Simulation summary

With r²SCAN+rVV10, we obtain for AcBiFe2O6 [Pmc21] a magnetic moment of 0.00 μB per atom.
Calculations on cerussite (PbCO3) with r²SCAN+rVV10 yield a bulk modulus B of 70 GPa. When it is measured, the bulk modulus is 63 GPa (powder, high-pressure X-ray diffraction).
With r²SCAN, we obtain for NaNH2 [P4222] a formation energy from the elements of -0.41 eV atom⁻¹. Experimentally, NaNH2 (Fddd) has a formation enthalpy of -0.3208 eV/atom (298.15 K).
With r²SCAN+rVV10, we obtain for K2PtAt6 [P4/mnc, tetragonal] a magnetic moment of 0.00 μB per atom.
With r²SCAN, we obtain for Ra3As2S8 [C2/c] a magnetic moment of 0.00 μB per atom.
Calculations on ordered ScNiAs0.5P0.5 [Pmn21, orthorhombic] with r²SCAN yield a magnetic moment of 0.00 μB per atom.
Calculations on HoAg2Si2 [I4/mmm, tetragonal] with PBEsol yield a formation energy from the elements of -0.46 eV atom⁻¹.
With r²SCAN+rVV10, we obtain for PtBr2 [R-3m, rhombohedral] a max. atomic moment of 1.13 Bohr magnetons, a magnetization of 0.00 T and an energy of the lowest non-ferromagnetic order relative to the ferromagnetic state of -31.1 meV per magnetic atom.
Calculations on LaFeMoO6 [P21/m] with r²SCAN+U yield a density ρ of 5.47 g/cm3 and an energy relative to the most stable decomposition products of 49 meV per atom.
Calculations on Ti4Co5Si4 [P-43m, cubic] with r²SCAN yield a density ρ of 5.74 g/cm3, an E_coh of 5.31 eV atom⁻¹ and a density of states at the Fermi level of 0.57 per eV per atom.
Calculations on DyIr2BeSi [P4/nmm, tetragonal] with PBE yield a formation energy from the elements of -0.90 eV atom⁻¹.
With r²SCAN+rVV10, we obtain for CdGaAlTe4 [I-4] a mean atomic volume of 32.0 Å^3/atom.